First-principles data

## SnSi4 (space group R-3m)
DFT (LDA) results
volume: 22.0 Å³ per atom

## MoSn4S10 (space group P-3m1), at 4 GPa
vdW-DF-cx results
theoretical band gap: 0.00 eV

## WCrN2 (space group P3m1), constrained to the WMoN2 lattice
DFT-PBEsol results
density of states within about 0.2 eV of the Fermi level: 0.321 states/eV per atom
mean Fermi velocity: 3.009 10⁵ m/s
spin polarisation near the Fermi level: 26.76 %
largest spin moment on one atom: 1.621 μB

## InAl3P4 (space group P3m1), +3% biaxial strain in the (11-20) plane, other dimensions held
DFT-PBE results
theoretical band gap: 1.33 eV

## Mg3Bi2S2Cl8 (space group C2/m)
r2SCAN+D3(BJ) results
energy of formation: -1.41 eV per atom

## GaN (gallium nitride) (space group P6_3/mmc)
DFT-r2SCAN results
remark: doubtful: it includes the strain energy of another functional's geometry
energy relative to the wurtzite structure: 613.2 meV/atom

## SrLaGaO4 (space group I4mm), +1.5% biaxial strain in the (110) plane
DFT-PBE results
theoretical smallest direct gap: 3.477 eV

## VWS2Se2 (space group P-6m2), on the lattice of TaWS2Se2
PBE+D3(BJ) results
net moment: 0.15 μB per atom

## Mg2Cu (space group P6_222), uniaxial strain ε = -1% along [1-100]
PET-MAD-S 1.6 (machine-learned potential) results
energy relative to the unstrained cell: 0.494 meV/atom
uniaxial stress, positive in tension: -0.890 GPa

## α-tin, -0.75% isotropic strain within the (001) plane
GFN1-xTB (tight binding) results
remark: without LO-TO splitting
top optical phonon: 217 cm⁻¹
measured: Sn (diamond cubic (alpha-Sn), Fd-3m): highest zone-centre phonon = 198 cm⁻¹ (film, 300 K, Raman spectroscopy)

## InLiO (space group P-42m)
DFT (LDA) results
density of states within about 0.4 eV of the Fermi level: 0.275 states/eV per atom

## InGaS2 (space group I222)
PET-MAD-S 1.6 (machine-learned potential) results
lowest optical phonon at the zone centre (negative if imaginary): -54.21 cm⁻¹

## CsKNi2F6 (space group P4/mmm)
PBE+U results
largest spin moment on one atom: 1.830 μB

## AlB2N3 (space group Cmc21), +1.6% biaxial strain in the (010) plane
DFT-PBE results
volume: 7.5 Å³ per atom

## InBNAs (space group P3m1)
DFT (LDA) results
density of states within about 0.2 eV of the Fermi level: 0.418 states/eV per atom

## PbO, sheet, +2% uniaxial strain along a shortest lattice vector
DFT-PBEsol results
electron affinity: 2.25 eV